DFT results

SrTaAsO6 [P312] by BLYP → mh* (harmonic average over directions) 6.668 m₀
ScAl4N5 [Immm] by GGA-PBEsol → mh* (harmonic average over directions) 0.498 m₀, Voigt–Reuss–Hill shear modulus 193.4 GPa, polycrystalline Young's modulus (Hill) 460.0 GPa, 50th-percentile optical transition energy 8.015 eV, isotropic Poisson ratio (VRH) 0.189
Sr3Hf2S7 [I4/mmm], on the lattice of Ba3Hf2S7 by r²SCAN → mh* (harmonic average over directions) 0.798 m₀
Cs3CrO8 [I-42m] by AM05 (remark: doubtful) → mh* (harmonic average over directions) 8.094 m₀
magnesium pyrovanadate [C2/m] by optB88-vdW → mh* (harmonic average over directions) 2.399 m₀
La2GeBr2 [P-3m1] by MS0 → mh* (harmonic average over directions) 0.902 m₀
VOBr3 [Aem2] by MS1 (remark: doubtful) → mh* (harmonic average over directions) 1.996 m₀
3R-MoSe2 [R3m] by DFT-LDA → mh* (harmonic average over directions) 1.019 m₀; vs lab value: MoSe2 (P63/mmc): hole mass = 0.6 m_e (monolayer, 80 K, micro-ARPES)
Cd8Mg2SeSTe8 [P1] by r²SCAN → mh* (harmonic average over directions) 0.276 m₀
GeSiO4 [Fdd2], +3% uniaxial strain along [001], other dimensions held by r²SCAN → mh* (harmonic average over directions) 2.778 m₀, applied uniaxial stress (σ > 0 for tension) 4.440 GPa
Rb2InBiI6 [R3] by GGA-PBEsol → mh* (harmonic average over directions) 0.113 m₀, Voigt–Reuss–Hill shear modulus 4.14 GPa, polycrystalline Young's modulus (Hill) 11.25 GPa, c11 20.99 GPa, c12 12.75 GPa
Ca3Ga3Si2TaO14 [P321] by GGA-PBEsol (remark: doubtful) → mh* (harmonic average over directions) 3.455 m₀